First-principles data

[r2SCAN meta-GGA] CoO₄Sr₂ (space group I4/mmm): cell volume per atom = 12.8 Å^3/atom
[r2SCAN+rVV10] Li4Sr3P4 (space group Immm): cell volume per atom = 19.7 Å^3/atom
[r2SCAN meta-GGA] dicobalt boride (Co₂B) (space group I4/mcm): cell volume per atom = 8.6 Å^3/atom [observed: volume 8.85 Å³/atom (diffraction)]
[r2SCAN meta-GGA] FeLi₃O₃ (space group Pnma): cell volume per atom = 9.8 Å^3/atom
[HSE06 hybrid DFT] Ba₄Fe₂O₁₁Y₂ (space group Pmc2₁): cell volume per atom = 15.6 Å^3/atom [observed: volume 15.66 Å³/atom (diffraction)]
[r2SCAN+rVV10] smithsonite (zinc(II) carbonate): cell volume per atom = 9.2 Å^3/atom [observed: volume 9.39 Å³/atom (diffraction)]
[r2SCAN meta-GGA] Co₈GeSi₂ (space group Immm): cell volume per atom = 11.4 Å^3/atom
[r2SCAN meta-GGA] HfNTi₃ (space group Pm3̄m): cell volume per atom = 15.1 Å^3/atom
[r2SCAN meta-GGA] Ag₃Te₄Zr (space group Pm): cell volume per atom = 28.8 Å^3/atom
[r2SCAN meta-GGA] FInLi₂O₂ (space group Pmmn), no spin: cell volume per atom = 10.2 Å^3/atom
[r2SCAN meta-GGA] CGaTa₃ (space group Cmcm): cell volume per atom = 14.6 Å^3/atom
[r2SCAN+U] α-sodium ferrite: cell volume per atom = 10.6 Å^3/atom [observed: NaFeO2 (Pna21): volume 13.60 Å³/atom (diffraction)]
[r2SCAN meta-GGA] Ni₅Si₂ (space group Cccm): cell volume per atom = 10.8 Å^3/atom
[r2SCAN meta-GGA] NTiV (space group P4/nmm): cell volume per atom = 11.0 Å^3/atom
[r2SCANh] MgN₂Ti (space group R3̄m): cell volume per atom = 9.7 Å^3/atom
[r2SCAN meta-GGA] Li2HfTeO6 (space group R3): cell volume per atom = 10.6 Å^3/atom